CaFCl (P63/mmc) by r2SCAN+rVV10 => average volume per atom 17.8 Å^3/atom; vs experiment: CaFCl (P4/nmm): volume = 17.23 Å³/atom (diffraction)
Ba₂ZrSnO₆ (P4/mmm) by DFT-PBEsol => computed largest gap near EF 2.251 eV, computed HOMO-LUMO gap 2.251 eV; vs experiment: BaZr0.5Sn0.5O3 (alloy, Pm-3m): band gap = 4.2 eV (UV-vis diffuse reflectance at room temperature)
RbPbI3 (Pnma) by HSE06@PBE => computed lowest direct band-gap energy E_dir 3.079 eV
Sc2CO (P-6m2), neutral Cu interstitial, 32-atom cell, from the pure elements by PET-OMAD-S (machine-learned potential) => formation energy 0.88 eV
rocksalt indium nitride, (001) slab, 7.0 Å film by PW91 => surface energy per unit area 0.82 J/m^2
Y₂OTe₂ (P-6m2), (11-20) slab, 8.0 Å film by HSE06@PBE => valence band maximum below the vacuum level 4.69 eV
zincblende aluminum antimonide, (110) slab, 4.4 Å film by DFT-PBE => average nearest-neighbor distance 2.642 Å, height difference between the highest and lowest nuclei in the film 2.767 Å, shortest interatomic contact 2.642 Å
SiSn (P6₃mc) by SevenNet-l3i5 (machine-learned potential) => average volume per atom 28.2 Å^3/atom
MgZnSi₂O₆ (R3) by DFT-r2SCAN => computed largest gap near EF 5.388 eV, computed HOMO-LUMO gap 5.388 eV
osmium dioxide (OsO₂) (P4₂/mnm), (100) slab, 4.5 Å film by r2SCAN+rVV10 => computed band-gap energy 0.00 eV
HfTiVN₃ (P3m1), (11-20) slab, 4.6 Å film by r2SCAN+rVV10 (remark: doubtful: it includes the strain energy of another functional's geometry) => surface energy per unit area 3.08 J/m^2
Co₂CdSi (P4/mmm), (110) slab, 5.9 Å film by DFT-PBEsol (remark: doubtful: it includes the strain energy of another functional's geometry) => surface energy per unit area 1.90 J/m^2